{"compound": "Cs2MnTe2", "space_group": "#15", "method": "DFT (LDA)", "largest single-site spin moment (m_max) [μ_B]": 4.545}
{"compound": "NaH", "space_group": "I4/mmm", "system": "Ba substituting for Na, under +1% of biaxial strain in the (001) plane, 1 in 16", "method": "DFT-PBEsol", "largest single-site spin moment (m_max) [μ_B]": 0.186}
{"compound": "FeCo2", "system": "(0001) film, about 12 Å thick ({111} on the underlying cubic axes), with Pd for the outermost Co", "method": "DFT-PBE", "largest single-site spin moment (m_max) [μ_B]": 2.708}
{"compound": "InCr2FeO4Cl4", "system": "sheet", "method": "RPBE", "remark": "not the ground state", "largest single-site spin moment (m_max) [μ_B]": 4.001}
{"compound": "Sr2TiVO6", "space_group": "P4/mmm", "method": "WC", "remark": "doubtful: the smearing may have much effect on the result", "largest single-site spin moment (m_max) [μ_B]": 0.714}
{"compound": "Fe3Sn", "space_group": "P63/mmc", "system": "(0001) surface, 6.4 Å film", "method": "DFT-r2SCAN", "largest single-site spin moment (m_max) [μ_B]": 2.754}
{"compound": "NiPS3", "space_group": "#12", "system": "sheet, number of layers: 2", "method": "r²SCAN+rVV10", "remark": "not the ground state", "largest single-site spin moment (m_max) [μ_B]": 1.371}
{"compound": "In2CS", "space_group": "R3m", "system": "Ge substituting for In (4-fold site), 1 in 14", "method": "DFT-PBEsol", "largest single-site spin moment (m_max) [μ_B]": 0.177}
{"compound": "Bi2MnFeO6", "space_group": "#146", "method": "MS2", "remark": "doubtful: the run may have ended in a false, metastable or unconverged electronic or spin state", "largest single-site spin moment (m_max) [μ_B]": 2.802}
{"compound": "NaFeF3", "space_group": "#63", "measured": "NaFeF3 (Pnma): ordered moment 4.242 μB (for Fe, powder neutron diffraction)", "method": "DFT-PBE", "largest single-site spin moment (m_max) [μ_B]": 3.410}
{"compound": "VNbO4", "space_group": "#14", "method": "DFT-HSE06", "largest single-site spin moment (m_max) [μ_B]": 1.486}
{"compound": "(110)-oriented EuB6 surface", "space_group": "#221", "system": "film 14.6 angstroms in thickness", "method": "DFT-PBEsol", "largest single-site spin moment (m_max) [μ_B]": 6.642}
{"compound": "TiVO4", "space_group": "#26", "method": "LDA+U", "largest single-site spin moment (m_max) [μ_B]": 1.039}
{"compound": "Li2CoTiO4", "space_group": "C2/m", "system": "(010) surface, 5.9 Å film", "method": "DFT-HSE06", "largest single-site spin moment (m_max) [μ_B]": 2.595}
{"compound": "(100)-oriented Sr2HfRuO6 surface", "space_group": "#87", "system": "film 11.4 angstroms in thickness", "method": "DFT-HSE06", "remark": "doubtful: differences from other cells or methods may come from unequal k-meshes, smearings or other settings", "largest single-site spin moment (m_max) [μ_B]": 1.188}
{"compound": "CaZrNb2O8", "space_group": "#5", "system": "neutral point defect V_Nb (site 1 of 2), supercell of 24 atoms", "method": "DFT-PBE", "remark": "doubtful", "largest single-site spin moment (m_max) [μ_B]": 0.945}